| formula | space group | case | functional | remark | result | experiment |
|---|---|---|---|---|---|---|
| SrHfP2 | R-3m | at 2 GPa | LAK | - | D(E) averaged from about 0.2 eV below to about 0.2 eV above EF 0.084 states/eV per atom | - |
| hexagonal TiMoSe4 | No. 187 | [0001] axis strained uniaxially by -1.5% | r²SCAN | - | D(E) averaged from about 0.2 eV below to about 0.2 eV above EF 0.190 states/eV per atom | - |
| cubic ZnCNi3 | No. 221 | - | LDA (VWN) | - | D(E) averaged from about 0.2 eV below to about 0.2 eV above EF 0.825 states/eV per atom | - |
| gray tin (tin) | - | - | GGA-PBE | - | D(E) averaged from about 0.2 eV below to about 0.2 eV above EF 0.086 states/eV per atom; Hill-averaged shear modulus GH 20.33 GPa; Young's modulus (Voigt–Reuss–Hill average) 51.28 GPa; C11 54.83 GPa; C12 26.23 GPa; C44 25.75 GPa | C11 = 69 GPa (inelastic neutron scattering), C12 = 29.3 GPa (gray tin, 300 K), C44 = 36.2 GPa (gray tin, 300 K); Sn (I41/amd): Young's modulus = 53.94 GPa (polycrystal, 298 K); Sn (β, I41/amd): shear modulus = 18.4 GPa (293 K) |
| trigonal InFe2GaO6 | No. 164 | - | GGA-PBE | doubtful | D(E) averaged from about 0.2 eV below to about 0.2 eV above EF 0.621 states/eV per atom; spin polarization around the Fermi energy 21.32 % | - |
| hexagonal HfMnGe | No. 189 | +1.5% [0001] uniaxial strain, lateral dimensions fixed | vdW-DF-cx | - | D(E) averaged from about 0.2 eV below to about 0.2 eV above EF 0.834 states/eV per atom; spin polarization around the Fermi energy -14.97 %; maximum local spin moment 2.405 Bohr magnetons | - |
| rhombohedral CdSnSb2 | No. 160 | biaxial ε∥ = -4.5%, (0001) plane | RPBE | - | D(E) averaged from about 0.2 eV below to about 0.2 eV above EF 0.238 states/eV per atom; average Fermi velocity 5.487 10⁵ m/s | - |
| Mo4STe7 | - | sheet | GGA-PBE | - | D(E) averaged from about 0.2 eV below to about 0.2 eV above EF 0.304 states/eV per atom | - |
| monoclinic Li2NiAlO4 | No. 12 | - | GGA-PBEsol | - | D(E) averaged from about 0.2 eV below to about 0.2 eV above EF 0.249 states/eV per atom; spin polarization around the Fermi energy 99.91 %; maximum local spin moment 0.735 Bohr magnetons | - |
| cubic Rb2WCl6 | No. 225 | - | RPBE | - | D(E) averaged from about 0.2 eV below to about 0.2 eV above EF 1.520 states/eV per atom | - |
| orthorhombic Co3NiIn2 | No. 38 | - | GGA-PBEsol | - | D(E) averaged from about 0.2 eV below to about 0.2 eV above EF 1.351 states/eV per atom; spin polarization around the Fermi energy -66.24 %; maximum local spin moment 1.438 Bohr magnetons | - |
| trigonal RuNbN2 | No. 156 | pressurized to 6 GPa | r²SCAN | - | D(E) averaged from about 0.2 eV below to about 0.2 eV above EF 0.369 states/eV per atom; average Fermi velocity 5.679 10⁵ m/s | - |
| hexagonal Ta2NbN3 | No. 174 | biaxial ε∥ = -1%, (0001) plane | GGA-PBEsol | - | D(E) averaged from about 0.2 eV below to about 0.2 eV above EF 0.103 states/eV per atom; strain-induced change in total energy 5.121 meV atom⁻¹; mean in-plane normal stress in the tension-positive convention -7.129 GPa | - |
| multilayer Ti3C2 MXene | - | - | GGA-PBEsol | doubtful | D(E) averaged from about 0.2 eV below to about 0.2 eV above EF 0.283 states/eV per atom | - |
| HfNbTiN3 | P3m1 | - | SCAN | - | D(E) averaged from about 0.2 eV below to about 0.2 eV above EF 0.362 states/eV per atom | - |
| rhombohedral AlCu | No. 166 | - | GGA-PBEsol | - | D(E) averaged from about 0.2 eV below to about 0.2 eV above EF 0.325 states/eV per atom; average Fermi velocity 9.607 10⁵ m/s; free-carrier plasma energy averaged over all directions 8.339 eV; ab-plane unscreened plasma frequency 8.771 eV; free-carrier plasma energy in the c direction 7.400 eV; orientation-averaged ρλ product 7.548 10⁻¹⁶ Ω m² | - |
| rhombohedral Nb3Ta3PtAl | No. 146 | at the lattice parameters of Nb3Mo3PtAl | GGA-PBEsol | - | D(E) averaged from about 0.2 eV below to about 0.2 eV above EF 1.262 states/eV per atom | - |
| trigonal Ge2SiC | No. 156 | pressurized to 12 GPa | LAK | doubtful | D(E) averaged from about 0.2 eV below to about 0.2 eV above EF 0.228 states/eV per atom | - |
| ZrW2 | Fd-3m | +2.4% uniaxial strain along [111] | r²SCAN | - | D(E) averaged from about 0.2 eV below to about 0.2 eV above EF 0.411 states/eV per atom | - |
| monoclinic Hf2W2NbN5 | No. 8 | - | LDA | - | D(E) averaged from about 0.2 eV below to about 0.2 eV above EF 0.294 states/eV per atom | - |
| cubic titanium phosphide | No. 225 | - | LDA | - | D(E) averaged from about 0.2 eV below to about 0.2 eV above EF 0.604 states/eV per atom; average Fermi velocity 5.382 10⁵ m/s; Hill-averaged shear modulus GH 92.88 GPa; Young's modulus (Voigt–Reuss–Hill average) 231.7 GPa; C11 374.3 GPa; C12 42.28 GPa | - |
| orthorhombic BeCd2 | No. 38 | - | GGA-PBE | - | D(E) averaged from about 0.2 eV below to about 0.2 eV above EF 0.264 states/eV per atom | - |
| orthorhombic HfV3Si4 | No. 25 | - | GGA-PBEsol | - | D(E) averaged from about 0.2 eV below to about 0.2 eV above EF 0.623 states/eV per atom | - |
| NiAs-type molybdenum mononitride | No. 194 | +3% [11-20] uniaxial strain, lateral dimensions fixed | vdW-DF-cx | - | D(E) averaged from about 0.2 eV below to about 0.2 eV above EF 0.485 states/eV per atom; average Fermi velocity 6.683 10⁵ m/s | - |